GGA-PBEsol predicts that CdCoO₂ in R3̄m, #166 has a total magnetic moment per atom of 0.8 μ_B/atom.
GGA-PBEsol gives octalithium plumbate (Li₈PbO₆) in R3̄, #148 (cell parameters taken from Li₈VO₆) a calculated smallest direct gap of 3.381 eV.
GGA-PBEsol gives PbZnSnSe₄ in I4̄, #82 a hole effective mass (harmonic mean over directions) of 0.848 mₑ.
AM05 predicts that TiMo in Cmmm, #65 ((001) in-plane biaxial strain of -1%) has an electronic density of states near the Fermi level (within about 0.2 eV) of 1.250 states/eV per atom, a mean carrier speed at the Fermi energy of 4.353 10⁵ m/s, an energy relative to the unstrained structure of 3.252 meV per atom and an average of the two in-plane principal stresses (tension taken as positive) of -2.384 GPa.
DFT-LDA gives elemental ruthenium (Ru) (at 7.5 gigapascals) an electronic density of states near the Fermi level (within about 0.2 eV) of 0.760 states/eV per atom and a mean carrier speed at the Fermi energy of 6.858 10⁵ m/s.
r²SCAN+rVV10 gives MoCrO₆ in Pm, #6 (remark: doubtful) a hole effective mass (harmonic mean over directions) of 2.265 mₑ.
PET-MAD-S 1.6 (machine-learned potential) gives C15 NbCo₂ in Fd3̄m, #227 a volume per atom of 12 Å³ per atom. Experiment gives it a volume of 12.95 Å³/atom (diffraction).
r²SCAN gives KBiMnO₄ in Pna2₁, #33 a total magnetic moment per atom of 0.4 μ_B/atom.
GGA-PBEsol gives Al₃GaSb₂As₂ in Pmm2, #25 a ΔE_f of -0.2 eV per atom.
GGA-PBE predicts that ZrMo₂N₃ in P6₃22, #182 ((112̄0) in-plane biaxial strain of +2.4%) has an electronic density of states near the Fermi level (within about 0.4 eV) of 0.397 states/eV per atom.
GGA-PBE predicts that an isolated sheet of WMoS₂Se₂ has an IP of 5.4 eV.
GFN1-xTB (tight binding) gives Ti4CN3 in Cmmm a volume per atom of 9 Å³ per atom.